Simulation summary

Crystal	Space group	System	Method	E_vac − EF [eV]	expt.
fluorite-type cobalt disilicide	-	(111) face, film thickness 6.2 Å	DFT (PBEsol)	5.21	CoSi2 (Fm-3m): work function 4.77 eV (photoemission in ultrahigh vacuum)
pyrite-type palladium diarsenide	-	(001) face, film thickness 8.9 Å	DFT (LDA)	5.13	-
LiAlSi	P4/nmm	(001) surface, 19.9 Å film	RPBE+D3	2.85	-
SrSi2	-	(001) film, about 8 Å thick, with Pb for the outermost Si	r²SCAN+D3(BJ)	3.73	-
TaN	P-62m	(10-10) surface, 16.5 Å film	DFT (PBEsol)	4.44	TaN (phase not stated): work function 4.3 eV (film, approximate, gate metal)
palladium monogermanide	-	(001)-oriented film, approximately 10 Å thick, with Al on the outermost Ge sites	DFT (PBE)	4.06	-
HfNbS4	P2/m, #10	freestanding sheet, 1L	DFT (LDA)	5.62	-
delafossite PdCoO2	R-3m, #166	(11-20) face, film thickness 5.6 Å	DFT (PBEsol)	4.82	PdCoO2 (R-3m): work function 7.8 eV (single crystal, (0001) face, scanning tunnelling microscopy)